[DFT-PBE] CdCsAs (P4/nmm): volume = 33.4 Å³/atom
[DFT-r2SCAN] CuBiLi3O5 (P-1): energy of formation = -1.45 eV/atom
[DFT-r2SCAN] SrPdIn2 (Cmcm): net moment = 0.00 μB/atom
[a fit to the RPA's screening (on r2SCAN's bands)] CaRa2I6 (P-62m): inverse range of the screening = 1.20 Å⁻¹
[r2SCAN+rVV10] Mn2TaK3P4 (Cm): theoretical band gap = 0.51 eV
[r2SCAN+rVV10] CsRuBrF5 (P21/m): volume = 18.8 Å³/atom
[the RPA on formation and cohesion (on PBE's orbitals)] NiZrH3 (Cmcm): formation energy by the RPA = -0.40 eV per atom, cohesive energy by the RPA = 3.77 eV per atom
[DFT-HSE06] Hg3Te2Cl2 (I213): theoretical least direct gap = 2.87 eV; vs measured: smallest direct gap = 2.82 eV (295 K, absorption edge)
[r2SCAN+rVV10] Rb2SiBrF5 (I4mm): density = 3.72 g/cm³, energy above competing phases = 38 meV/atom, cohesive energy = 4.46 eV/atom
[DFT-HSE06] HfYbO3 (Pnma): theoretical least direct gap = 2.41 eV, density = 10.24 g/cm³, energy above competing phases = -43 meV/atom
[DFT-r2SCAN] TiLi2Ge2O7 (C2/c): energy of formation = -2.31 eV/atom
[r2SCAN+rVV10] UNbO4Cl2 (P-1): energy of formation = -2.81 eV/atom
[r2SCAN+rVV10] Th2GeTe2 (R-3m): energy of formation = -1.14 eV/atom
[DFT-PBE] gamma-CuTi (P4/nmm): density = 6.41 g/cm³, energy above competing phases = -11 meV/atom, cohesive energy = 4.55 eV/atom, states at Fermi level = 0.63 per eV per atom; vs measured: CuTi (amorphous): density = 6.25 g/cm³
[DFT-r2SCAN] LiNi2RhO6 (C2/m): density = 5.17 g/cm³, energy above competing phases = 75 meV/atom, cohesive energy = 4.49 eV/atom
[DFT-r2SCAN] SnCoZr (P-62m), ISPIN = 1: energy of formation = -0.41 eV/atom
[DFT-r2SCAN] Pt2Ta5Ge (I4/mcm): net moment = 0.00 μB/atom
[r2SCAN+rVV10] matlockite (PbClF) (P4/nmm): density = 7.24 g/cm³, energy above competing phases = -47 meV/atom, cohesive energy = 3.86 eV/atom; vs measured: density = 7.05 g/cm³ (tetragonal, 298 K)
[DFT-r2SCAN] Pd3Ca2Ge (R-3m): volume = 18.7 Å³/atom
[r2SCAN+rVV10] MnZnPN3 (Cc): volume = 10.7 Å³/atom
[DFT-r2SCAN] TaCsB2O6 (C2/m): volume = 14.6 Å³/atom; vs measured: TaCsB2O6 (Pmn21): volume = 14.41 Å³/atom (diffraction)
[DFT-r2SCAN] V2MoZn (Fm-3m): largest atomic moment = 1.68 μB, magnetisation = 0.00 T, size of the spin polarisation at Fermi level = 0.0 %, lead of parallel spins over the best other order = -133 meV per magnetic atom
[DFT-r2SCAN] AlKSiS4 (I222): net moment = 0.00 μB/atom
[DFT-PBE] In2La2I (P6_3/mmc): density = 6.42 g/cm³, energy above competing phases = 58 meV/atom, cohesive energy = 3.63 eV/atom, states at Fermi level = 0.59 per eV per atom